First-principles data

| formula | space group | case | lab value | theory | remark | result |
|---|---|---|---|---|---|---|
| A15 PdTi3(211) | - | - | - | r²SCAN | on (211), with the saddle 0.96 eV below the gas | r2SCAN H2S(g) dissociative chemisorption barrier 0.00 eV |
| F72In12P11Sb | P-3m1 | - | - | r²SCAN | - | atomic volume 15.2 Å^3/atom |
| GeTe3Tl3 | P-1 | - | - | r²SCAN | - | theoretical band gap 0.95 eV |
| PrNiBi2 | P4/nmm | - | - | r²SCAN | - | ρ_calc 9.98 g/cc; ΔE vs. competing phases 34 meV/atom; density of states at the Fermi level 0.59 per eV per atom |
| ErMnSi(101) | Pnma | - | - | r²SCAN | on (101), next to Er and Mn | dissociative chemisorption energy of H2O with fragments on neighbouring sites at the r²SCAN level -2.91 eV |
| inverse trirutile Mn2O6Te | P4_2/mnm | - | - | HSE | - | atomic volume 10.9 Å^3/atom |
| BaO6Ta2 | P-31m | - | BaO6Ta2 (orthorhombic): band gap = 4.1 eV | r2SCANh | - | theoretical band gap 5.76 eV |
| InMn3Pt12 | Im-3m | - | - | r²SCAN | - | atomic volume 15.3 Å^3/atom |
| MoO5Ta | C2/c | - | - | r²SCAN | - | heat of formation -2.51 eV/atom |
| Hf2Si2Ta(210) | P4/mbm | - | - | r²SCAN | - | workfunction 4.08 eV |
| As3La4(321) | I-43d | - | - | r²SCAN | - | surface energy per unit area 0.95 J/m2 |
| AlGd3O6 | Cmc2_1 | - | - | r2SCAN+rVV10 | - | atomic volume 13.5 Å^3/atom |
| Zr2TiO6 | P21/c | (113) surface | - | r²SCAN | - | surface energy per unit area 1.14 J/m2 |
| Nd2TeS2 | P-3m1 | - | - | HSE | 4f levels left out | theoretical band gap 2.37 eV |
| AsTe2 | C2/m | - | - | r2SCAN+D4 | - | sliding energy barrier 2.39 meV/Å²; interlayer slip barrier (harder-to-shear interface if there are two) 2.39 meV/Å² |
| beta-AsLiSe2 | - | - | volume = 21.74 Å³/atom (100 K, diffraction) | r²SCAN | - | atomic volume 22.8 Å^3/atom |